Computed values

MgCd3Se2Te2 in P3m1, No. 156 by hybrid DFT (HSE06) -> calculated band gap 1.4 eV
ZrGe2 in I4/mmm, No. 139 by hybrid DFT (HSE06) -> calculated band gap 0.0 eV [experiment: ZrGe2 (oC12 (ZrSi2), Cmcm): band gap 0 eV (a metal, no gap)]
Ta2V3W in R-3m, No. 166, (11-20) biaxial strain, ε = -2% by DFT (r2SCAN) -> energy relative to the unstrained cell 14.84 meV/atom, mean in-plane stress, positive in tension -7.906 GPa
C6H10N22O4 in P-1, No. 2, pressurized to 3 GPa by HSE06+D3(BJ) -> calculated smallest direct gap 3.822 eV
TaPd3 in Pmmn, No. 59 by hybrid DFT (HSE06) -> density of states within about 0.2 eV of the Fermi level 0.378 states/eV per atom, shear modulus (Hill average) 77.00 GPa, Young's modulus (Hill average) 207.3 GPa, Poisson's ratio (Hill average) 0.346, longitudinal speed of sound in a polycrystal 4.891 km/s, transverse speed of sound in a polycrystal 2.370 km/s
Ca2LaPt2PdPb3 in Amm2, No. 38 by optPBE-vdW -> volume 25 Å³ per atom
C3F6 in P-1, No. 2 by DD-r²SCANH -> calculated band gap 10.0 eV
Au2Sn3Pb in P42/mcm by GAM -> energy relative to the Pn-3m order -7.045 meV/atom
CuAgGe4N6 in Amm2, No. 38 by GAM -> density of states within about 0.4 eV of the Fermi level 0.413 states/eV per atom
TiMo5 in Cmmm, No. 65, at the lattice parameters of HfMo5 by vdW-DF3-opt1 -> density of states within about 0.2 eV of the Fermi level 0.498 states/eV per atom
Zr2N2Te in P-3m1, No. 164, +1.5% uniaxial deformation along [11-20] by DFT (r2SCAN) -> calculated band gap 0.0 eV
CaMg3Hf4Co6 in Pm, No. 6 by DFT (PBEsol) (remark: doubtful: the average over energy may be far from the value at the Fermi level itself, and can even change the other way) -> density of states within about 0.4 eV of the Fermi level 0.741 states/eV per atom
ZnCN2 in R-3m, No. 166 by TM (remark: doubtful) -> hole mass (harmonic mean over directions) 0.889 m_e
FeInF6 in R-3m, No. 166 by optB88-vdW (remark: not the ground state; doubtful: it includes the strain energy of another functional's geometry) -> energy of formation -2.1 eV per atom
CuO2F in C2221, No. 20, (001) biaxial strain, ε = -1% by PBEsol+DMFT -> largest lasting moment of a d shell in the paramagnet 0.108 μB, largest instantaneous moment of a d shell 0.917 μB, mass enhancement of the quasiparticles 1.463
GeSiO4 in I41md, No. 109, (001) biaxial strain, ε = +3% by r²SCAN+D3(BJ)-ATM -> mean electronic relative permittivity 3.639, long-wavelength refractive index (mean over directions) 1.908, birefringence (extraordinary less ordinary index) 0.053
AsSeCl in P21/m, No. 11 by rev-vdW-DF2 -> mean electron mass 0.29 electron masses
Pd2CoIn in P4/mmm, No. 123 by MACE-MPA-0 (machine-learned potential) -> elastic constant C44 78.96 GPa, Poisson's ratio (Hill average) 0.320, longitudinal speed of sound in a polycrystal 4.468 km/s, transverse speed of sound in a polycrystal 2.297 km/s, elastic Debye temperature 306.0 K
SrMoPO2 in P4/mmm, at 16 GPa by revTPSS -> density of states within about 0.2 eV of the Fermi level 0.291 states/eV per atom
TaWMo4CuIr in Pmm2, +1% biaxial strain in the (010) plane by DFT (r2SCAN) -> longest distance from Cu to its first shell of neighbours 2.831 Å, strain normal to the (010) plane -0.606 %
InGa2AlP2N2 in P2, -1% uniaxial strain along [010] by DFT (r2SCAN) -> volume 16 Å³ per atom
BeLi2F4 in I-42m, No. 121 by PBEsol+D3(BJ) (remark: doubtful: it includes the strain energy of another functional's geometry) -> energy of formation -3.0 eV per atom [experiment: BeLi2F4 (R-3): formation enthalpy -2274 kJ/mol (298 K)]
YO2 in C2/m by HSE12s -> calculated smallest direct gap 6.333 eV, median energy of the optical transitions 12.13 eV
CoNiW2P4 in P-3m1, No. 164 by DFT (PBEsol) -> volume 13 Å³ per atom
Hg4SnS5 in R-3m, No. 166, at the lattice parameters of Pb4SnS5 by DFT (r2SCAN) -> mean distance to the nearest neighbour 2.733 Å, mean distance from the Hg site to its 6 nearest neighbours 3.060 Å
rock-salt TaC in Fm-3m by DFT (r2SCAN) -> bulk modulus 341 GPa [experiment: bulk modulus 330 GPa]
InSnP in I4mm, No. 107 by DFT (LDA) (remark: doubtful: it includes the strain energy of another functional's geometry) -> energy of formation 0.1 eV per atom
CuMg2GaTe4 in I-42m, No. 121 by vdW-DF-cx -> calculated band gap 0.9 eV
MoS2 in P-6m2, No. 187 by evGW@r²SCAN (remark: doubtful) -> extinction coefficient at 589 nm 0.001
Ni3AuSn2 in P3m1, No. 156 by DFT (r2SCAN) -> energy of formation -0.1 eV per atom
VTe2 in P-6m2, No. 187 by HSEsol -> net moment 0.3 μB per atom
TiAg in P4/mmm, No. 123 by DFT (r2SCAN) -> volume 17 Å³ per atom [experiment: volume 17.17 Å³/atom (diffraction)]